Computed values

1. CuLaTeS (space group P2_1/c, No. 14): r2SCAN+rVV10 cell volume per atom 23.4 Å³/atom [experimental value: volume 23.46 Å³/atom (153 K, diffraction)]
2. CuCa2O3 (space group Immm, No. 71): r2SCAN+rVV10 elongation ratio of the Wulff shape 1.01, ECS flatness 1.06, percentage of total facet area from the dominant form in the equilibrium morphology 32 %, weighted surface energy of the Wulff shape 1.231 J m-2, energy of formation of a 5 nm nanocrystal -2.347 eV/atom, sphericity of the equilibrium crystal shape 0.89
3. wurtzite CdSe (space group P6_3mc, No. 186), interstitial Fe (Fe_{i}): the study of a defect (r2SCAN, against HSE06's band edges) defect formation energy for a midgap Fermi level, minimized over the allowed atomic chemical potentials 1.27 eV, interstitial formation energy at mid-gap (elemental reference) 1.27 eV
4. Nb5Se2 (space group I4/mmm, No. 139), scheme: MBD-FI, parts: layers: HSE06+TS (on r2SCAN+rVV10's structures) HSE06+TS exfoliation energy 82.37 meV/Å²
5. Ga2MgSiN4 (space group I-42m, No. 121): r²SCAN vertical energy gap from the conduction band edge to the next band up 0.73 eV, smallest energy separation to the next band among states near the valence band maximum 0.48 eV, mh* along the lightest direction 0.83 m0, highest hole effective mass in any crystal direction 1.65 m0, magnitude of the exchange splitting of the valence band edge 0.00 eV, vertical energy spacing from the valence band edge to the next band below 0.66 eV
6. NaH2As3O9 (space group P-1, No. 2): DD-r2SCANH with spin-orbit coupling bandgap difference (lowest direct − fundamental, DD-r2SCANH) 0.01 eV
7. V47MgN24 (space group Cm, No. 8), (111)-oriented surface: r²SCAN γ_surf 2.80 J m-2
8. Sn2As2Te5 (space group P-3m1, No. 164): HSE theoretical minimum vertical gap between the valence and conduction bands 0.27 eV
9. Pd3AgS4 (space group P4_2/m, No. 84): r2SCAN+rVV10 total magnetic moment per atom 0.00 μB/atom
10. Bi4HfSi5O18 (space group Pm): HSE theoretical minimum vertical gap between the valence and conduction bands 5.18 eV, theoretical density 5.93 g/cm³, energy above the convex hull of competing phases 62 meV/atom
11. CaRb2F4 (space group I4/mmm, No. 139): r²SCAN total magnetic moment per atom 0.00 μB/atom
12. V2RuGe (space group F-43m), (110) surface: r²SCAN work function Φ 4.51 eV
13. ZnInGaO4 (space group R3m), (11-20) surface: HSE06, as a correction to r2SCAN+rVV10 HSE06 ionization potential 6.94 eV, electron affinity χ calculated with HSE06 3.89 eV
14. MoP2 (space group Cmc2_1, No. 36), (010)-oriented surface: r²SCAN DFT-r2SCAN CO adsorption energy -1.22 eV
15. TlPt (space group P6_3/mmc, No. 194), (21-30)-oriented surface: r²SCAN γ_surf 0.83 J m-2
16. zinc-blende AlP (space group F-43m, No. 216): HSE theoretical E_gap 2.28 eV [experimental value: band gap 2.45 eV (300 K, indirect)]
17. AlMgSc3 (space group Cmcm, No. 63): r2SCAN+rVV10 modulus of elasticity in shear 42 GPa, E 103 GPa
18. cubic CaF2: a fit to the RPA's screening (on r2SCAN's bands) range-separation parameter 1.52 Å⁻¹
19. MnNi2Ge (space group I4/mmm, No. 139): r²SCAN maximum on-site magnetic moment 3.66 Bohr magnetons, Js 1.17 T, magnitude of the spin polarisation P at the Fermi energy 6 %, FM stabilisation energy against the most favourable competing order 54 meV per magnetic atom
20. GaCdAgTe3 (space group Cc, No. 9): the study of doping limits (r2SCAN+rVV10, against HSE06's band edges) p-type doping limit above the VBM 0.08 eV, n-type Fermi-level pinning position below the conduction band edge 0.37 eV, lower of the n-type and p-type doping limits 0.08 eV
21. Bi2Mg2Yb (space group P-3m1, No. 164), (11-21)-oriented surface: r²SCAN molecular H2 adsorption energy (DFT, r2SCAN) -0.16 eV
22. BiTlO3 (space group Pna2_1, No. 33): G0W0@r2SCAN (with r2SCAN's spin-orbit coupling added) theoretical min. direct gap (G0W0, incl. SOC) 2.35 eV, theoretical energy of the minimum direct gap above Eg in G₀W₀ with SO coupling 0.11 eV
23. CuBiOS (space group P4/nmm, No. 129): HSE cell volume per atom 16.0 Å³/atom
24. NaCuSe2 (space group P21/c): r²SCAN total magnetic moment per atom 0.00 μB/atom